Simulation summary

t-tellurium, +1% uniaxial strain along [1-100]; HSE06; calculated smallest direct gap: 0.399 eV; vs measured: unstrained Te (trigonal, P3121): band gap = 0.32 eV (quoted from earlier literature)
trigonal In₂BiYO₆ [P3̄m1]; PBEsol; electron effective mass: 0.45 electron masses
orthorhombic CPb₂ [Imma]; LDA; volume: 23 Å³ per atom
NbMo [Cmmm], +2.25% shear strain between [010] and [100]; PBE; density of states within about 0.2 eV of the Fermi level: 0.641 states/eV per atom; mean Fermi velocity: 7.458 10⁵ m/s; energy relative to the unstrained cell: 1.391 meV/atom; shear stress: 1.150 GPa
HfTiI8 [P2]; PBE+D3(BJ); calculated band gap: 1.0 eV
orthorhombic VCa₂K₃O₆ [Fddd]; r2SCAN; largest spin moment on one atom: 0.000 μB
WTaTe₄, free-standing 2D crystal; PBE; density of states within about 0.2 eV of the Fermi level: 0.659 states/eV per atom
orthorhombic TiSO₅ [Pnma], +3% shear strain between [100] and [001]; HSE06; calculated smallest direct gap: 3.614 eV
cubic Au₄OS [P4̄3m]; PBEsol+D3(BJ); calculated smallest direct gap: 1.298 eV
YScO3 [R3c]; WC; calculated smallest direct gap: 4.571 eV
3R-silver indium oxide; HSE06@PBE; calculated band gap: 1.5 eV; vs measured: band gap = 2.05 eV (3-layer polytype, powder, diffuse reflectance)
HfSi2O6 [C222], at 4 GPa; PET-OMAD-S+D3(BJ) (machine-learned potential); volume: 16 Å³ per atom
cubic ZnLi₃ [Fm3̄m]; r2SCAN; volume: 16 Å³ per atom
fcc ruthenium; PW91; density of states within about 0.4 eV of the Fermi level: 1.122 states/eV per atom
rhombohedral ordered AlP₀.₅As₀.₅ [R3m]; PET-OMat-S (machine-learned potential); bulk modulus: 74 GPa
orthorhombic HfNiTlF₇ [Cmcm]; r2SCAN; magnetic moment: 0.2 μB per atom